First-principles data

compound & symmetry & theory & remark & result & experiment \\
\hline
trigonal Te & P3121 & GGA-PBEsol & doubtful & elastic stiffness constant C44 58.29 GPa; Poisson's ratio νH in the Hill approximation 0.256; longitudinal sound speed in the polycrystalline material 3.663 km s⁻¹; transverse wave speed cT in a polycrystalline solid 2.099 km s⁻¹; Debye temperature (elastic) 217.5 K & C44 32.7 GPa (trigonal, single crystal, 298 K), Poisson's ratio 0.33 (hexagonal), longitudinal speed of sound 2610 m/s, transverse speed of sound 1.41 km/s (polycrystal, 98% dense, ultrasonic pulse-echo), Debye temperature 153 K (trigonal) \\
NiCrTe2 & P-3m1 & SevenNet-l3i5 (machine-learned potential) & - & arithmetic mean of the Voigt and Reuss shear moduli 17.58 GPa; isotropic Young's modulus in the Voigt–Reuss–Hill (VRH) scheme 48.87 GPa; elastic stiffness constant C11 92.79 GPa; elastic stiffness constant C12 53.52 GPa; elastic stiffness constant C13 65.02 GPa; elastic stiffness constant C33 124.3 GPa & - \\